DFT results

When Al$_2$NP (P3m1) ((0001)-plane biaxial strain: +0.5%) is calculated with BLYP, the V/N is 16 Å³/atom.

We ran r²SCAN on CuNi (C2/m) and found that its V/N is 11 Å³/atom.

We ran PBEsol on Sn5SeTe4 (R-3m) and found that its V/N is 30 Å³/atom.

We ran HSE12 on Ca$_2$NiPdZn (Imm2) (P = 5 GPa) and found that its V/N is 19 Å³/atom.

When SSeZn$_2$ (P$\bar{4}$m2) is calculated with vdW-DF3-opt2, the V/N is 21 Å³/atom.

When CdKO$_4$P (I$\bar{4}$) is calculated with optB88-vdW, the V/N is 18 Å³/atom.

When CSnTiZr (P$\bar{6}$m2) is calculated with r²SCAN, the V/N is 16 Å³/atom.

We ran r²SCAN on CaCl$_3$SbSr$_2$ (P4/mmm) and found that its V/N is 34 Å³/atom.

We ran LDA on MgY2 (P4/mmm) and found that its V/N is 27 Å³/atom.

In experiments on unstrained Nb (Im-3m), the volume is 18.07 Å³/atom (diffraction). We ran HSE06 on Nb (Fddd) ((010)-plane biaxial strain: +1.5%) and found that its V/N is 18 Å³/atom.

We ran PET-MAD-S 1.6 (machine-learned potential) on Ga$_2$PdRu (P4/mmm) and found that its V/N is 14 Å³/atom.

Experiment gives BNi (Cmcm) a volume of 8.02 Å³/atom (diffraction). We ran PET-MAD-S 1.6 (machine-learned potential) on BNi (I4$_1$/amd) and found that its V/N is 8 Å³/atom.

Measurements on GaN (P63mc) at ambient pressure find a volume of 11.52 Å³/atom (diffraction). When GaN (R3m) (P = 2.5 GPa) is calculated with CAM-B3LYP, the V/N is 11 Å³/atom.

We ran GFN1-xTB (tight binding) on zinc-blende BeTe (-0.5% [001] uniaxial strain) and found that its V/N is 21 Å³/atom.

We ran r²SCAN on GaLa$_4$Mg$_3$ (R$\bar{3}$m) (P = 3 GPa) and found that its V/N is 28 Å³/atom.

When TaInS2 (P-6m2) (+1.2% uniaxial strain along [0001]) is calculated with PBEsol, the V/N is 20 Å³/atom.

When AgCu$_8$ (I4/mmm) ((001)-plane biaxial strain: +1.6%) is calculated with BEEF-vdW, the V/N is 13 Å³/atom.

When AlLaZn$_3$ (I4mm) is calculated with r2SCAN+SOC, the V/N is 20 Å³/atom.

In experiments on BO4P (I-4) at ambient pressure, the volume is 10.38 Å³/atom (diffraction). When cristobalite-like BO$_4$P (P = 4 GPa) is calculated with MS2, the V/N is 10 Å³/atom.

When NbTi5C3N3 (P4mm) is calculated with r2SCAN+SOC, the V/N is 10 Å³/atom.

When BaLu$_2$O$_4$ (Cmcm) is calculated with r2SCAN+rVV10, the V/N is 15 Å³/atom.

We ran r²SCAN on TiCu2Ge (P4/mmm) and found that its V/N is 14 Å³/atom.

When CsO$_6$Rb (Cmmm) is calculated with r²SCAN, the V/N is 20 Å³/atom.

We ran HSE06 on Cs$_2$F$_6$InTl (Fm$\bar{3}$m) and found that its V/N is 22 Å³/atom.